Calculations on BaCa₂SrZn (P4/mmm) with PET-OMat-S (machine-learned potential) (remark: without LO-TO splitting) yield a highest zone-center phonon of 188 cm-1.
Calculations on BaCuGa₃ (I4mm) with r2SCAN+SOC yield a density of states within about 0.2 eV of the Fermi level of 0.390 states/eV per atom.
Calculations on NbSbTa₂ (P4₂/mmc) with r²SCAN yield a formation energy of -0.23 eV/atom.
Calculations on Cu₂MgSnTe₄ (I-42m) with PET-OMat-S (machine-learned potential) (remark: without LO-TO splitting) yield a highest zone-center phonon of 256 cm-1.
Calculations on SnMo3S5Te3 (P3m1) with HSE06+D3(BJ) yield a lowest optical phonon at the zone centre (negative if imaginary) of 21.76 cm⁻¹.
With r²SCAN, we obtain for ordered K₁.₅Rb₀.₅GeAs₂ (Cm) a hole mass (harmonic mean over directions) of 1.050 m_e, a highest zone-centre vibration of the computed cell of 271.4 cm⁻¹ and an energy of mixing from Rb2GeAs2 and K2GeAs2 in the Ibam structure of 2.736 meV/atom.
As measured, NbSe2 (P-6m2) at ambient pressure has a volume of 22.24 Å³/atom (diffraction). With rev-vdW-DF2, we obtain for NbSe₂ (P4₂/mnm) (pressure: 2.5 GPa) a volume of 23.2 Å³/atom.
Calculations on GaSc₃Si₂ (Immm) with PBEsol yield a density of states within about 0.4 eV of the Fermi level of 0.542 states/eV per atom and a highest zone-centre vibration of the computed cell of 341.4 cm⁻¹.
Calculations on LaNbO₆Sr₂ (R-3) with PBEsol yield a computed band gap of 3.30 eV.
Calculations on CdF₆GaIn (P312) ((0001) in-plane biaxial strain of +1.2%) with LDA yield a computed smallest direct gap of 2.695 eV.
Calculations on AuRh (I4₁/amd) (with the lattice vectors of RhPt) with WC yield a density of states within about 0.2 eV of the Fermi level of 1.431 states/eV per atom, a mean Fermi velocity of 2.713 10⁵ m/s, a spin polarisation near the Fermi level of 3.52 % and a largest spin moment on one atom of 0.541 μB.
Calculations on ordered In₀.₂₅Al₀.₇₅Sb (I-42m) with PBEsol yield a volume of 30.3 Å³/atom.
Calculations on Fe3GaN (Pm-3m) with LDA yield a formation energy of -0.51 eV/atom.
With PBEsol, we obtain for As₂Ca₃P (P-62m) (uniaxial [0001] strain of +1.5%, laterally clamped) (remark: without LO-TO splitting) a highest zone-center phonon of 395 cm-1.
Calculations on AgBr₂Cu (P-4m2) with PBEsol yield a bulk modulus of 44 GPa.
With HSE06, we obtain for Zr2NbVW2 (C2/m) a computed band gap of 0.00 eV.
In experiments on LiNbO3 (R3c), the band gap is 4.19 eV (ultraviolet reflectivity). With rSCAN, we obtain for ferroelectric LiNbO3 (R3c) a computed band gap of 3.96 eV.
Calculations on In₂MgSe₄ (R-3m) with PET-OMAD-S+D3(BJ) (machine-learned potential) yield a formation energy of -0.68 eV/atom.
With r²SCAN, we obtain for Cs₂MoO₂S₂ (C2/c) a lattice constant a of 11.98 Å, a lattice constant b of 7.731 Å, a lattice constant c of 10.22 Å, a density of 3.730 g/cm³, a mean distance to the nearest neighbour of 2.260 Å and a β of the conventional cell of 120.5 °.
With vdW-DF-cx, we obtain for ScTa₅ (Cmmm) (with the lattice vectors of ScMo₅) a computed band gap of 0.00 eV.
Calculations on ordered ScSe₀.₅S₀.₅ (R3m) with PBEsol yield a lowest optical phonon at the zone centre (negative if imaginary) of 170.6 cm⁻¹.
With PET-OMAD-S (machine-learned potential), we obtain for AsBa (P-6m2) a shear modulus (Hill average) of 14.54 GPa, a Young's modulus (Hill average) of 37.87 GPa, an elastic constant C11 of 59.99 GPa, an elastic constant C12 of 36.68 GPa, an elastic constant C13 of 16.66 GPa and an elastic constant C33 of 41.06 GPa.
Calculations on HfSe₂SnTe₂ (P-3m1) ([0001] axis strained uniaxially by -2.4%) with r2SCAN+D3(BJ) yield a volume of 27.8 Å³/atom.
With PBEsol, we obtain for Ag₂Ru₅ (I4/mmm) a density of states within about 0.2 eV of the Fermi level of 1.029 states/eV per atom.